Relaxed structures from a DFT study of C on W's site in WSe2 (P63/mmc)

They can include metastable forms and reference structures, such as a clean host or a free molecule. Learned potentials proposed many of the starting structures, and made any amorphous part.

A periodic cell (CSe36W17, charge -4), relaxed in HSE06:
54
Lattice="9.9001 0 0 4.95 8.5737 0 0 0 13.1509" pbc="T T T"
Se 11.469 6.643 1.537
Se 5.079 0.928 1.612
Se 1.839 1.007 1.569
Se 6.574 3.849 1.614
Se 3.234 3.788 1.694
Se 9.844 3.839 1.65
Se 4.896 6.67 1.651
Se 8.193 6.713 1.672
Se 8.469 1.009 1.817
C 9.564 0.367 3.291
W 3.422 1.81 3.288
W 6.631 1.961 3.286
W 4.918 4.751 3.286
W 8.173 4.782 3.282
W 11.447 4.85 3.287
W 12.975 7.529 3.288
W 9.932 7.602 3.287
W 6.56 7.775 3.29
Se 8.465 1.003 4.763
Se 3.234 3.79 4.881
Se 9.847 3.824 4.907
Se 4.895 6.668 4.926
Se 8.195 6.707 4.901
Se 5.08 0.926 4.963
Se 1.848 1 5.016
Se 6.576 3.849 4.955
Se 11.469 6.641 5.036
Se 3.277 1.927 8.181
Se 6.617 1.932 8.216
Se 9.905 1.92 8.2
Se 11.543 4.731 8.172
Se 4.94 4.774 8.213
Se 8.258 4.786 8.209
Se 6.609 7.631 8.211
Se 13.207 7.64 8.219
Se 9.941 7.657 8.253
W 1.657 0.978 9.863
W 8.279 0.991 9.864
W 4.917 1.067 9.866
W 3.269 3.804 9.864
W 6.609 3.839 9.863
W 9.912 3.819 9.866
W 11.608 6.576 9.863
W 4.959 6.684 9.865
W 8.262 6.687 9.864
Se 3.275 1.926 11.548
Se 6.618 1.932 11.513
Se 9.906 1.917 11.527
Se 4.94 4.772 11.515
Se 8.255 4.787 11.521
Se 6.61 7.633 11.516
Se 13.205 7.639 11.507
Se 9.942 7.654 11.475
Se 11.544 4.732 11.556

A periodic cell (CSe36W17), relaxed in HSE06 with forces of up to 0.31 eV/Å left:
54
Lattice="9.9001 0 0 4.95 8.5737 0 0 0 13.1509" pbc="T T T"
Se 8.189 0.855 1.502
Se 4.899 0.928 1.616
Se 6.662 3.803 1.618
Se 9.922 3.932 1.615
Se 5.023 6.617 1.642
Se 8.237 6.748 1.643
Se 11.571 6.668 1.631
Se 3.284 3.777 1.696
Se 1.301 1.195 2.068
W 6.615 1.839 3.193
W 13.258 7.571 3.239
W 4.985 4.702 3.296
W 8.305 4.806 3.251
W 11.566 4.829 3.329
W 9.925 7.622 3.299
W 3.372 1.879 3.378
W 6.632 7.563 3.389
C 10.22 0.683 3.662
Se 8.553 1.094 4.645
Se 6.705 3.754 4.875
Se 9.961 3.875 4.932
Se 5.072 0.927 4.975
Se 3.324 3.815 4.971
Se 4.96 6.57 4.987
Se 8.318 6.63 4.982
Se 11.623 6.742 4.955
Se 1.726 0.906 5.055
Se 3.301 1.917 8.229
Se 6.606 1.917 8.234
Se 9.895 1.924 8.234
Se 4.953 4.774 8.231
Se 8.252 4.775 8.231
Se 11.548 4.778 8.226
Se 6.6 7.631 8.232
Se 9.902 7.634 8.233
Se 13.203 7.64 8.231
W 1.653 0.972 9.876
W 4.957 0.971 9.881
W 8.258 0.971 9.889
W 3.304 3.829 9.877
W 6.609 3.829 9.883
W 9.907 3.833 9.883
W 4.956 6.685 9.88
W 8.256 6.686 9.881
W 11.56 6.686 9.88
Se 3.296 1.917 11.527
Se 6.6 1.918 11.535
Se 9.904 1.922 11.534
Se 4.949 4.774 11.53
Se 8.251 4.779 11.535
Se 11.554 4.778 11.531
Se 6.599 7.638 11.528
Se 9.903 7.633 11.529
Se 13.204 7.63 11.533

A periodic cell (CSe36W17, charge -2, net moment 2 μB), relaxed in HSE06 with forces of up to 0.43 eV/Å left:
54
Lattice="9.9001 0 0 4.95 8.5737 0 0 0 13.1509" pbc="T T T"
Se 5.042 0.924 1.614
Se 1.803 1.024 1.577
Se 6.617 3.828 1.647
Se 9.84 3.861 1.65
Se 11.468 6.633 1.552
Se 4.904 6.656 1.643
Se 3.265 3.797 1.677
Se 8.186 6.747 1.655
Se 8.447 0.978 1.8
C 9.567 0.376 3.288
W 3.394 1.838 3.288
W 6.61 1.902 3.287
W 4.934 4.746 3.287
W 8.242 4.845 3.285
W 11.49 4.819 3.286
W 12.988 7.513 3.288
W 9.912 7.605 3.287
W 6.542 7.77 3.289
Se 8.447 0.977 4.776
Se 3.265 3.798 4.897
Se 6.617 3.828 4.925
Se 9.841 3.851 4.915
Se 4.904 6.654 4.934
Se 8.187 6.743 4.92
Se 5.044 0.922 4.961
Se 1.808 1.02 5.006
Se 11.467 6.631 5.022
Se 3.307 1.919 8.208
Se 6.609 1.918 8.213
Se 9.908 1.922 8.211
Se 4.953 4.776 8.211
Se 8.255 4.779 8.205
Se 11.55 4.772 8.207
Se 6.601 7.637 8.209
Se 9.9 7.634 8.214
Se 13.204 7.634 8.21
W 1.664 0.971 9.864
W 4.959 0.973 9.864
W 8.264 0.97 9.863
W 3.307 3.827 9.864
W 6.613 3.832 9.863
W 9.907 3.833 9.864
W 4.959 6.686 9.864
W 8.252 6.685 9.864
W 11.559 6.681 9.862
Se 3.306 1.917 11.521
Se 6.61 1.918 11.514
Se 9.908 1.921 11.517
Se 4.954 4.774 11.517
Se 8.254 4.777 11.523
Se 11.552 4.774 11.519
Se 6.601 7.637 11.52
Se 9.902 7.632 11.513
Se 13.203 7.633 11.517

A periodic cell (CSe36W17, charge -2), relaxed in HSE06 with forces of up to 0.10 eV/Å left:
54
Lattice="9.9001 0 0 4.95 8.5737 0 0 0 13.1509" pbc="T T T"
Se 11.486 6.667 1.547
Se 5.086 0.935 1.636
Se 1.839 0.988 1.579
Se 6.564 3.838 1.614
Se 3.203 3.789 1.696
Se 9.839 3.866 1.665
Se 4.9 6.651 1.653
Se 8.197 6.709 1.664
Se 8.491 1.011 1.813
C 9.606 0.395 3.289
W 3.38 1.788 3.288
W 6.663 1.966 3.288
W 4.908 4.733 3.287
W 8.16 4.785 3.286
W 11.409 4.86 3.287
W 13.006 7.545 3.289
W 9.933 7.601 3.287
W 6.568 7.743 3.289
Se 8.491 1.009 4.765
Se 5.087 0.933 4.939
Se 3.204 3.789 4.879
Se 9.841 3.857 4.902
Se 4.9 6.649 4.925
Se 8.198 6.705 4.911
Se 1.845 0.982 5.001
Se 6.565 3.838 4.959
Se 11.485 6.665 5.028
Se 3.307 1.918 8.207
Se 6.609 1.917 8.211
Se 9.908 1.922 8.209
Se 4.95 4.775 8.209
Se 8.254 4.777 8.204
Se 11.549 4.774 8.204
Se 6.601 7.635 8.207
Se 9.901 7.634 8.213
Se 13.204 7.634 8.209
W 1.663 0.97 9.863
W 4.959 0.971 9.864
W 8.264 0.97 9.863
W 3.304 3.826 9.863
W 6.609 3.831 9.863
W 9.905 3.832 9.864
W 4.957 6.685 9.864
W 8.252 6.683 9.863
W 11.558 6.683 9.863
Se 3.307 1.916 11.521
Se 6.61 1.918 11.515
Se 9.908 1.921 11.517
Se 4.95 4.774 11.517
Se 8.253 4.777 11.522
Se 11.55 4.775 11.521
Se 6.601 7.636 11.52
Se 9.9 7.633 11.514
Se 13.204 7.634 11.518

A periodic cell (CSe36W17, charge +2), relaxed in DD-RSH-CAM with forces of up to 0.38 eV/Å left:
54
Lattice="9.9001 0 0 4.95 8.5737 0 0 0 13.1509" pbc="T T T"
Se 1.767 0.845 1.497
Se 5.096 0.943 1.605
Se 3.277 3.793 1.57
Se 9.871 3.944 1.599
Se 4.917 6.618 1.584
Se 8.24 6.67 1.595
Se 11.602 6.75 1.608
Se 6.645 3.794 1.67
Se 8.708 1.223 2.052
W 3.323 1.831 3.151
W 11.496 4.809 3.201
W 6.505 7.582 3.238
W 4.923 4.711 3.269
W 8.236 4.857 3.341
W 9.917 7.632 3.262
W 6.613 1.926 3.366
W 13.236 7.537 3.356
C 9.683 0.664 3.641
Se 1.417 1.091 4.675
Se 3.207 3.742 4.836
Se 4.903 0.933 4.938
Se 9.819 3.882 4.889
Se 8.185 6.792 4.937
Se 8.259 0.873 5.044
Se 6.58 3.821 4.984
Se 4.952 6.543 5.004
Se 11.517 6.628 4.957
Se 3.297 1.91 8.209
Se 6.602 1.909 8.205
Se 9.908 1.919 8.211
Se 4.95 4.767 8.212
Se 8.257 4.774 8.202
Se 11.545 4.765 8.207
Se 6.599 7.631 8.211
Se 9.899 7.63 8.21
Se 13.205 7.623 8.207
W 1.657 0.966 9.868
W 4.957 0.968 9.859
W 8.264 0.966 9.853
W 3.306 3.821 9.862
W 6.613 3.823 9.855
W 9.904 3.83 9.863
W 4.958 6.682 9.862
W 8.258 6.681 9.859
W 11.557 6.678 9.856
Se 3.302 1.91 11.515
Se 6.608 1.912 11.506
Se 9.896 1.916 11.513
Se 4.953 4.765 11.509
Se 8.249 4.773 11.513
Se 11.548 4.773 11.513
Se 6.601 7.628 11.512
Se 9.903 7.629 11.507
Se 13.2 7.63 11.508

A periodic cell (CSe36W17, charge +1, net moment 1 μB), relaxed in DD-RSH-CAM with forces of up to 0.46 eV/Å left:
54
Lattice="9.9001 0 0 4.95 8.5737 0 0 0 13.1509" pbc="T T T"
Se 1.776 0.849 1.499
Se 5.098 0.943 1.612
Se 3.257 3.791 1.577
Se 9.861 3.933 1.607
Se 4.916 6.619 1.595
Se 8.237 6.671 1.6
Se 11.6 6.748 1.612
Se 6.628 3.798 1.656
Se 8.724 1.228 2.061
W 3.317 1.827 3.152
W 11.477 4.815 3.218
W 6.527 7.581 3.243
W 4.908 4.705 3.268
W 8.209 4.835 3.322
W 9.912 7.624 3.263
W 6.629 1.932 3.357
W 13.233 7.551 3.354
C 9.709 0.663 3.64
Se 1.433 1.078 4.684
Se 3.196 3.738 4.839
Se 4.912 0.935 4.929
Se 9.837 3.896 4.909
Se 8.194 6.767 4.936
Se 8.275 0.892 5.035
Se 6.574 3.83 4.977
Se 4.95 6.544 4.993
Se 11.52 6.64 4.956
Se 3.297 1.911 8.208
Se 6.603 1.91 8.201
Se 9.907 1.918 8.209
Se 4.947 4.766 8.208
Se 8.253 4.774 8.201
Se 11.549 4.768 8.204
Se 6.599 7.633 8.208
Se 9.901 7.628 8.207
Se 13.203 7.623 8.206
W 1.657 0.967 9.866
W 4.958 0.966 9.857
W 8.261 0.966 9.853
W 3.304 3.822 9.861
W 6.61 3.823 9.855
W 9.905 3.828 9.861
W 4.957 6.68 9.86
W 8.256 6.682 9.859
W 11.558 6.68 9.858
Se 3.305 1.911 11.515
Se 6.607 1.911 11.506
Se 9.896 1.915 11.513
Se 4.952 4.766 11.51
Se 8.248 4.772 11.511
Se 11.548 4.773 11.515
Se 6.599 7.627 11.513
Se 9.902 7.629 11.509
Se 13.201 7.632 11.509

A periodic cell (CSe36W17), relaxed in DD-RSH-CAM with forces of up to 0.27 eV/Å left:
54
Lattice="9.9001 0 0 4.95 8.5737 0 0 0 13.1509" pbc="T T T"
Se 8.184 0.844 1.497
Se 6.673 3.814 1.6
Se 9.951 3.907 1.624
Se 5.033 6.628 1.643
Se 8.239 6.742 1.632
Se 11.571 6.662 1.611
Se 4.882 0.948 1.665
Se 3.306 3.8 1.659
Se 1.259 1.194 2.081
W 6.657 1.876 3.176
W 13.237 7.566 3.236
W 4.998 4.703 3.292
W 8.337 4.801 3.262
W 11.592 4.809 3.302
W 9.933 7.596 3.29
W 3.303 1.953 3.372
W 6.641 7.567 3.389
C 10.186 0.658 3.678
Se 8.528 1.034 4.682
Se 5.058 0.947 4.914
Se 6.719 3.753 4.883
Se 9.946 3.842 4.889
Se 3.343 3.837 4.983
Se 4.966 6.566 4.983
Se 8.323 6.646 4.984
Se 11.618 6.723 4.965
Se 1.713 0.909 5.059
Se 3.301 1.918 8.227
Se 6.606 1.917 8.232
Se 9.896 1.923 8.233
Se 4.955 4.774 8.23
Se 8.254 4.776 8.228
Se 11.547 4.779 8.226
Se 6.6 7.631 8.23
Se 9.903 7.635 8.231
Se 13.203 7.639 8.23
W 1.654 0.973 9.88
W 4.957 0.972 9.884
W 8.257 0.971 9.892
W 3.304 3.83 9.881
W 6.61 3.829 9.886
W 9.907 3.833 9.887
W 4.957 6.686 9.884
W 8.257 6.686 9.884
W 11.559 6.687 9.883
Se 3.297 1.919 11.536
Se 6.599 1.918 11.543
Se 9.905 1.921 11.542
Se 4.95 4.774 11.537
Se 8.254 4.779 11.542
Se 11.553 4.778 11.539
Se 6.6 7.639 11.537
Se 9.902 7.635 11.538
Se 13.204 7.631 11.541

A periodic cell (CSe36W17, charge -1, net moment 1 μB), relaxed in DD-RSH-CAM with forces of up to 0.26 eV/Å left:
54
Lattice="9.9001 0 0 4.95 8.5737 0 0 0 13.1509" pbc="T T T"
Se 8.18 0.847 1.484
Se 4.897 0.935 1.632
Se 6.674 3.815 1.621
Se 9.933 3.89 1.647
Se 8.246 6.735 1.642
Se 11.562 6.651 1.624
Se 3.307 3.794 1.668
Se 5.033 6.629 1.651
Se 1.31 1.185 2.064
W 6.62 1.86 3.194
W 13.229 7.572 3.229
W 4.991 4.704 3.297
W 8.312 4.807 3.276
W 11.599 4.802 3.315
W 9.928 7.605 3.298
W 3.342 1.922 3.369
W 6.657 7.574 3.389
C 10.201 0.676 3.648
Se 8.533 1.071 4.638
Se 6.702 3.758 4.894
Se 9.941 3.854 4.926
Se 1.712 0.93 5.04
Se 5.056 0.935 4.955
Se 3.337 3.83 4.979
Se 4.962 6.583 4.976
Se 8.324 6.647 4.99
Se 11.619 6.719 4.958
Se 3.301 1.918 8.226
Se 6.606 1.917 8.231
Se 9.894 1.924 8.23
Se 4.954 4.775 8.226
Se 8.253 4.775 8.224
Se 11.547 4.777 8.222
Se 6.6 7.632 8.227
Se 9.903 7.635 8.229
Se 13.202 7.639 8.227
W 1.653 0.973 9.877
W 4.958 0.972 9.883
W 8.258 0.971 9.891
W 3.304 3.83 9.879
W 6.609 3.829 9.883
W 9.907 3.833 9.885
W 4.956 6.686 9.88
W 8.257 6.685 9.881
W 11.561 6.685 9.881
Se 3.296 1.918 11.534
Se 6.601 1.918 11.543
Se 9.904 1.922 11.541
Se 4.949 4.775 11.536
Se 8.253 4.779 11.542
Se 11.552 4.777 11.54
Se 6.599 7.638 11.534
Se 9.903 7.632 11.536
Se 13.203 7.63 11.54

A periodic cell (CSe36W17, charge -3, net moment 1 μB), relaxed in DD-RSH-CAM with forces of up to 0.34 eV/Å left:
54
Lattice="9.9001 0 0 4.95 8.5737 0 0 0 13.1509" pbc="T T T"
Se 11.479 6.648 1.535
Se 5.073 0.925 1.607
Se 1.829 1.008 1.565
Se 6.574 3.847 1.616
Se 4.901 6.666 1.646
Se 3.23 3.786 1.692
Se 9.848 3.835 1.652
Se 8.197 6.714 1.671
Se 8.462 1.014 1.812
C 9.584 0.391 3.29
W 3.417 1.805 3.29
W 6.622 1.954 3.286
W 4.915 4.749 3.286
W 8.178 4.783 3.284
W 11.448 4.852 3.287
W 12.985 7.533 3.288
W 9.937 7.602 3.287
W 6.56 7.774 3.29
Se 8.461 1.011 4.766
Se 3.231 3.789 4.884
Se 9.85 3.824 4.91
Se 4.9 6.664 4.933
Se 8.199 6.708 4.903
Se 5.075 0.922 4.969
Se 1.839 0.999 5.022
Se 6.576 3.847 4.954
Se 11.479 6.646 5.04
Se 3.307 1.917 8.199
Se 6.609 1.919 8.208
Se 9.908 1.923 8.205
Se 4.95 4.777 8.204
Se 8.255 4.777 8.196
Se 11.548 4.771 8.197
Se 6.601 7.634 8.201
Se 9.9 7.634 8.208
Se 13.204 7.634 8.204
W 1.666 0.969 9.862
W 4.957 0.975 9.864
W 8.265 0.969 9.863
W 3.305 3.825 9.863
W 6.612 3.833 9.863
W 9.906 3.835 9.865
W 4.958 6.686 9.864
W 8.251 6.681 9.864
W 11.56 6.678 9.862
Se 3.305 1.915 11.529
Se 6.61 1.919 11.519
Se 9.909 1.92 11.521
Se 4.951 4.775 11.523
Se 8.253 4.777 11.532
Se 11.55 4.773 11.528
Se 6.602 7.637 11.526
Se 9.901 7.631 11.518
Se 13.202 7.633 11.522

A periodic cell (CSe36W17, charge -4), relaxed in DD-RSH-CAM with forces of up to 0.34 eV/Å left:
54
Lattice="9.9001 0 0 4.95 8.5737 0 0 0 13.1509" pbc="T T T"
Se 11.474 6.634 1.523
Se 5.061 0.92 1.595
Se 1.82 1.024 1.56
Se 9.853 3.828 1.645
Se 6.58 3.851 1.609
Se 4.9 6.676 1.642
Se 3.245 3.788 1.686
Se 8.192 6.723 1.669
Se 8.45 1.008 1.811
C 9.563 0.365 3.287
W 3.431 1.822 3.29
W 6.601 1.946 3.282
W 4.923 4.758 3.282
W 8.19 4.787 3.277
W 11.468 4.849 3.285
W 12.965 7.523 3.285
W 9.939 7.598 3.285
W 6.555 7.794 3.288
Se 8.449 1.006 4.761
Se 3.246 3.794 4.885
Se 9.856 3.805 4.897
Se 6.586 3.851 4.949
Se 4.9 6.673 4.931
Se 8.197 6.712 4.896
Se 5.066 0.915 4.978
Se 1.846 1.002 5.046
Se 11.476 6.632 5.044
Se 3.3 1.916 8.191
Se 6.612 1.925 8.209
Se 9.906 1.927 8.209
Se 4.952 4.781 8.201
Se 8.254 4.781 8.196
Se 11.551 4.762 8.192
Se 6.602 7.627 8.198
Se 9.905 7.64 8.216
Se 13.207 7.635 8.204
W 1.67 0.965 9.863
W 4.948 0.999 9.867
W 8.262 0.966 9.866
W 3.301 3.816 9.865
W 6.611 3.836 9.865
W 9.905 3.844 9.868
W 4.959 6.688 9.87
W 8.249 6.68 9.868
W 11.573 6.657 9.862
Se 3.299 1.914 11.542
Se 6.615 1.923 11.524
Se 9.909 1.921 11.521
Se 4.954 4.777 11.532
Se 8.248 4.782 11.542
Se 11.552 4.768 11.539
Se 6.605 7.637 11.533
Se 9.909 7.637 11.515
Se 13.201 7.633 11.527

A periodic cell (CSe36W17), relaxed in DD-RSH-CAM with forces of up to 0.26 eV/Å left:
54
Lattice="9.9001 0 0 4.95 8.5737 0 0 0 13.1509" pbc="T T T"
Se 8.193 0.856 1.498
Se 4.9 0.929 1.614
Se 6.662 3.803 1.613
Se 9.923 3.933 1.607
Se 5.024 6.616 1.637
Se 8.237 6.748 1.64
Se 11.572 6.667 1.626
Se 3.285 3.777 1.69
Se 1.298 1.2 2.066
W 6.617 1.841 3.194
W 13.26 7.57 3.238
W 4.984 4.702 3.296
W 8.305 4.803 3.25
W 11.567 4.827 3.329
W 9.925 7.621 3.299
W 3.369 1.88 3.378
W 6.63 7.563 3.391
C 10.221 0.684 3.663
Se 8.553 1.097 4.647
Se 6.704 3.755 4.879
Se 9.96 3.875 4.937
Se 5.072 0.927 4.979
Se 3.324 3.815 4.977
Se 4.96 6.569 4.992
Se 8.318 6.629 4.986
Se 11.624 6.742 4.959
Se 1.726 0.906 5.059
Se 3.3 1.917 8.225
Se 6.606 1.917 8.23
Se 9.895 1.924 8.23
Se 4.953 4.774 8.227
Se 8.252 4.775 8.227
Se 11.547 4.778 8.222
Se 6.599 7.631 8.228
Se 9.902 7.634 8.229
Se 13.203 7.639 8.227
W 1.653 0.972 9.876
W 4.957 0.972 9.881
W 8.258 0.971 9.889
W 3.304 3.829 9.877
W 6.609 3.829 9.882
W 9.907 3.833 9.883
W 4.956 6.685 9.88
W 8.256 6.686 9.881
W 11.56 6.686 9.88
Se 3.295 1.917 11.531
Se 6.6 1.918 11.539
Se 9.904 1.921 11.538
Se 4.948 4.774 11.534
Se 8.251 4.779 11.539
Se 11.553 4.777 11.535
Se 6.599 7.638 11.532
Se 9.902 7.633 11.533
Se 13.203 7.63 11.537

A periodic cell (CSe36W17, charge -2, net moment 2 μB), relaxed in DD-RSH-CAM with forces of up to 0.34 eV/Å left:
54
Lattice="9.9001 0 0 4.95 8.5737 0 0 0 13.1509" pbc="T T T"
Se 11.469 6.634 1.549
Se 5.042 0.924 1.611
Se 1.8 1.024 1.571
Se 6.616 3.829 1.642
Se 9.841 3.859 1.645
Se 4.905 6.657 1.638
Se 3.265 3.798 1.673
Se 8.187 6.746 1.652
Se 8.45 0.98 1.798
C 9.57 0.378 3.289
W 3.391 1.839 3.288
W 6.612 1.905 3.287
W 4.933 4.747 3.286
W 8.241 4.842 3.285
W 11.49 4.816 3.286
W 12.99 7.514 3.288
W 9.912 7.604 3.287
W 6.543 7.769 3.289
Se 8.45 0.979 4.778
Se 3.265 3.799 4.901
Se 6.616 3.829 4.931
Se 9.841 3.849 4.919
Se 4.905 6.655 4.939
Se 8.188 6.741 4.923
Se 5.043 0.922 4.964
Se 1.806 1.019 5.011
Se 11.469 6.631 5.026
Se 3.306 1.918 8.204
Se 6.609 1.918 8.209
Se 9.907 1.922 8.207
Se 4.953 4.776 8.207
Se 8.254 4.778 8.201
Se 11.549 4.771 8.202
Se 6.6 7.637 8.205
Se 9.9 7.634 8.21
Se 13.204 7.634 8.206
W 1.664 0.971 9.864
W 4.959 0.973 9.864
W 8.264 0.97 9.863
W 3.307 3.827 9.864
W 6.612 3.832 9.863
W 9.907 3.833 9.864
W 4.959 6.686 9.864
W 8.252 6.684 9.864
W 11.559 6.681 9.862
Se 3.306 1.917 11.525
Se 6.609 1.917 11.518
Se 9.907 1.92 11.52
Se 4.954 4.774 11.521
Se 8.253 4.777 11.527
Se 11.551 4.774 11.524
Se 6.601 7.637 11.524
Se 9.902 7.632 11.517
Se 13.202 7.633 11.521

A periodic cell (CSe36W17, charge -2), relaxed in DD-RSH-CAM with forces of up to 0.10 eV/Å left:
54
Lattice="9.9001 0 0 4.95 8.5737 0 0 0 13.1509" pbc="T T T"
Se 11.487 6.668 1.545
Se 5.082 0.934 1.634
Se 1.835 0.988 1.575
Se 6.565 3.837 1.613
Se 4.901 6.651 1.648
Se 3.204 3.79 1.692
Se 9.839 3.863 1.662
Se 8.197 6.708 1.661
Se 8.492 1.015 1.811
C 9.612 0.4 3.289
W 3.377 1.791 3.289
W 6.662 1.962 3.287
W 4.908 4.734 3.287
W 8.162 4.786 3.285
W 11.413 4.858 3.287
W 13.008 7.545 3.289
W 9.932 7.6 3.287
W 6.568 7.742 3.289
Se 8.492 1.013 4.767
Se 5.084 0.932 4.942
Se 3.205 3.791 4.883
Se 9.841 3.854 4.905
Se 4.901 6.649 4.93
Se 8.198 6.704 4.913
Se 1.841 0.982 5.006
Se 6.566 3.837 4.96
Se 11.486 6.666 5.03
Se 3.307 1.917 8.204
Se 6.609 1.917 8.209
Se 9.908 1.922 8.207
Se 4.949 4.775 8.206
Se 8.254 4.777 8.2
Se 11.548 4.774 8.201
Se 6.601 7.635 8.205
Se 9.901 7.633 8.21
Se 13.204 7.634 8.206
W 1.664 0.97 9.863
W 4.959 0.971 9.864
W 8.264 0.97 9.863
W 3.304 3.826 9.863
W 6.609 3.831 9.863
W 9.905 3.833 9.864
W 4.957 6.685 9.864
W 8.252 6.683 9.863
W 11.558 6.682 9.863
Se 3.306 1.916 11.525
Se 6.609 1.918 11.518
Se 9.908 1.92 11.52
Se 4.949 4.774 11.52
Se 8.253 4.776 11.525
Se 11.549 4.775 11.524
Se 6.601 7.636 11.523
Se 9.9 7.632 11.517
Se 13.203 7.634 11.521

A periodic cell (CSe36W17, charge +1, atomic moments summing to 0.8 μB), relaxed in r2SCAN+rVV10 with forces of up to 0.28 eV/Å left:
54
Lattice="9.9001 0 0 4.95 8.5737 0 0 0 13.1509" pbc="T T T"
Se 8.148 0.872 1.488
Se 9.899 3.956 1.55
Se 4.83 0.943 1.599
Se 3.255 3.788 1.644
Se 6.643 3.799 1.57
Se 4.984 6.615 1.595
Se 11.547 6.686 1.586
Se 8.195 6.763 1.606
Se 1.23 1.207 2.051
W 6.588 1.831 3.146
W 8.316 4.812 3.214
W 13.24 7.566 3.227
W 4.959 4.703 3.265
W 11.543 4.835 3.289
W 9.893 7.633 3.269
W 3.3 1.921 3.359
W 6.57 7.559 3.365
C 10.158 0.667 3.665
Se 8.495 1.063 4.683
Se 6.696 3.746 4.837
Se 5.027 0.941 4.942
Se 9.926 3.877 4.895
Se 11.584 6.747 4.944
Se 3.302 3.825 4.966
Se 4.935 6.55 4.988
Se 8.278 6.642 4.962
Se 1.683 0.895 5.063
Se 3.293 1.91 8.197
Se 6.598 1.91 8.202
Se 9.889 1.918 8.205
Se 4.948 4.766 8.203
Se 8.245 4.769 8.202
Se 11.541 4.773 8.198
Se 6.595 7.624 8.206
Se 9.895 7.627 8.204
Se 13.197 7.635 8.202
W 1.646 0.967 9.859
W 4.949 0.965 9.862
W 8.25 0.967 9.869
W 3.297 3.821 9.86
W 6.601 3.821 9.865
W 9.9 3.827 9.866
W 4.95 6.679 9.864
W 8.249 6.679 9.865
W 11.553 6.682 9.862
Se 3.288 1.911 11.521
Se 6.591 1.91 11.528
Se 9.897 1.916 11.527
Se 4.941 4.766 11.523
Se 8.246 4.772 11.526
Se 11.547 4.773 11.522
Se 6.593 7.634 11.522
Se 9.896 7.627 11.522
Se 13.198 7.628 11.524

A periodic cell (CSe36W17, charge -1, atomic moments summing to 0.8 μB), relaxed in r2SCAN+rVV10 with forces of up to 0.18 eV/Å left:
54
Lattice="9.9001 0 0 4.95 8.5737 0 0 0 13.1509" pbc="T T T"
Se 8.203 0.939 1.524
Se 4.853 0.934 1.616
Se 6.551 3.834 1.583
Se 9.84 3.861 1.633
Se 4.949 6.585 1.596
Se 11.485 6.647 1.565
Se 8.18 6.726 1.622
Se 3.199 3.757 1.665
Se 1.377 1.076 1.923
C 9.612 0.682 2.931
W 6.548 1.93 3.202
W 13.141 7.576 3.192
W 4.885 4.706 3.282
W 8.188 4.795 3.252
W 11.479 4.813 3.294
W 9.879 7.602 3.281
W 3.261 1.859 3.377
W 6.573 7.585 3.352
Se 8.59 1.177 4.527
Se 5.014 0.937 4.946
Se 6.586 3.796 4.914
Se 9.854 3.871 4.92
Se 4.886 6.63 4.937
Se 3.221 3.807 4.96
Se 8.245 6.648 4.95
Se 11.561 6.726 4.952
Se 1.736 0.837 5.103
Se 3.298 1.919 8.178
Se 6.6 1.917 8.185
Se 9.892 1.921 8.179
Se 4.945 4.776 8.181
Se 8.246 4.777 8.18
Se 11.541 4.779 8.177
Se 6.593 7.629 8.182
Se 9.893 7.632 8.185
Se 13.196 7.64 8.184
W 1.652 0.971 9.836
W 4.951 0.971 9.846
W 3.299 3.829 9.844
W 6.604 3.831 9.846
W 9.901 3.833 9.844
W 4.952 6.685 9.847
W 8.249 6.684 9.848
W 11.553 6.684 9.845
W 8.256 0.973 9.851
Se 3.289 1.917 11.507
Se 6.595 1.919 11.51
Se 9.901 1.923 11.505
Se 4.941 4.773 11.508
Se 8.247 4.776 11.514
Se 11.543 4.775 11.511
Se 6.592 7.64 11.508
Se 9.895 7.633 11.506
Se 13.195 7.631 11.508
